{"formula": "AlGaB2As4", "sg": "#111", "case": "on the lattice of AlGaB2P4", "xc": "GGA-PBEsol", "remark": "without LO-TO splitting", "highest-frequency Γ mode without LO–TO splitting [cm^-1]": 689}
{"formula": "SnGe2C", "sg": "P-6m2", "xc": "PW91", "remark": "without LO-TO splitting", "highest-frequency Γ mode without LO–TO splitting [cm^-1]": 598}
{"formula": "diamond (C)", "case": "+3% biaxial strain in the (001) plane, other dimensions held", "xc": "CHGNet 0.3.0+D3(BJ) (machine-learned potential)", "remark": "without LO-TO splitting", "highest-frequency Γ mode without LO–TO splitting [cm^-1]": 1013, "experiment": "unstrained C (diamond, Fd-3m): highest zone-centre phonon = 1331 cm⁻¹ (Raman)"}
{"formula": "wurtzite ZnTe", "xc": "GGA-PBE", "remark": "without LO-TO splitting", "highest-frequency Γ mode without LO–TO splitting [cm^-1]": 171, "experiment": "ZnTe (zinc blende, F-43m): highest zone-centre phonon = 177 cm⁻¹ (single crystal, 300 K, off-resonance Raman)"}
{"formula": "Cs2AgBiCl6 double perovskite", "sg": "#225", "xc": "r²SCAN", "remark": "without LO-TO splitting", "highest-frequency Γ mode without LO–TO splitting [cm^-1]": 275, "experiment": "highest zone-centre phonon = 280 cm⁻¹ (single crystal, Raman spectroscopy at 532 nm)"}
{"formula": "B3 AlSb", "xc": "GGA-PBE", "remark": "without LO-TO splitting", "highest-frequency Γ mode without LO–TO splitting [cm^-1]": 305, "experiment": "highest zone-centre phonon = 319 cm⁻¹ (infrared reststrahlen reflectivity)"}
{"formula": "CaCdO2", "sg": "P4/mmm", "xc": "PET-OMAD-S (machine-learned potential)", "remark": "without LO-TO splitting", "highest-frequency Γ mode without LO–TO splitting [cm^-1]": 396}
{"formula": "InTe", "sg": "Fm-3m", "case": "+1% biaxial strain in the (001) plane, other dimensions held", "xc": "GGA-PBE", "remark": "without LO-TO splitting", "highest-frequency Γ mode without LO–TO splitting [cm^-1]": 79}